compound & symmetry & case & method & remark & result & experiment \\
\hline
Hf3ZrS8 & P-3m1 & sheet, 2 layers & GLLB-SC & - & hole conductivity effective mass (directional harmonic mean) 0.308 m0 & - \\
rhombohedral iron palladium(11-20) slab & #166 & 5.4 Å thick layer & PBE & - & DOS within ~0.2 eV of E$_{F}$ 0.884 states/eV per atom; spin polarisation near the Fermi level -67.53 %; maximum local spin moment 3.042 Bohr magnetons & - \\
trigonal WSiC$_{2}$ & #156 & - & PBE & - & unit cell dimension a 3.114 Å; c-axis lattice parameter 11.15 Å & - \\
orthorhombic ordered Mg$_{0.5}$Zn$_{0.5}$O & #65 & - & PBE & - & unit cell dimension a 7.868 Å; b-axis lattice constant 7.890 Å; c-axis lattice parameter 3.299 Å & - \\
Sn3PtTe8 & P-3m1 & (10-10) surface, 7.4 Å film & PBEsol & - & work function φ 4.9 eV & - \\
monoclinic ordered Hf$_{0.8}$Zr$_{0.2}$N & #12 & carbon at the nitrogen position (site 3 of 3), 1 out of 15 & r2SCAN & - & DOS within ~0.4 eV of E$_{F}$ 0.282 states/eV per atom & - \\
hexagonal silicon carbide & #194 & - & PBEsol & - & volume 8 Å³ per atom & SiC (R3m): volume 10.33 Å³/atom (diffraction) \\
orthorhombic ordered Hf$_{0.5}$Zr$_{0.5}$Si & #31 & - & PBE & - & DOS within ~0.4 eV of E$_{F}$ 0.287 states/eV per atom & - \\
rhombohedral ordered Ba$_{0.75}$Sr$_{0.25}$Si$_{2}$ & #155 & zinc at the silicon position (site 2 of 2), 1 out of 16 & PBEsol & - & energy of substitution 0.2 eV & - \\
monoclinic HfSSe & #10 & - & GLLB-SC & - & hole conductivity effective mass (directional harmonic mean) 0.321 m0 & - \\
orthorhombic ordered Sc$_{0.6}$In$_{0.4}$N(010) slab & #71 & 4.5 Å thick layer & r2SCAN & - & valence band maximum below the vacuum level 4.0 eV & - \\
In2Te5 & Cmc21 & sheet, 2 layers & r2SCAN+D3(BJ) & - & cleavage energy E$_{cl}$ 0.3 J/m² & - \\
cubic PdRbCsCl$_{6}$ & #216 & neutral missing rubidium atom, 36-atom host supercell & r2SCAN & doubtful & net μ$_{spin}$ per cell 0.998 Bohr magnetons & - \\
monoclinic Zr$_{2}$As$_{3}$PS$_{12}$ & #6 & - & PBE & - & longitudinal wave speed c$_{L}$ in a polycrystal 3.084 km s⁻¹; isotropic aggregate V$_{S}$ 1.712 km s⁻¹; Debye temperature from elastic constants 186.6 K & - \\
cubic PtVTi$_{2}$ & #225 & - & r2SCAN & - & DOS within ~0.4 eV of E$_{F}$ 0.768 states/eV per atom; spin polarisation near the Fermi level -55.88 %; maximum local spin moment 1.551 Bohr magnetons & - \\
orthorhombic NiIrSi$_{2}$(010) slab & #26 & 6.0 Å thick layer & PBE & - & E$_{surf}$ 2.6 J/m² & - \\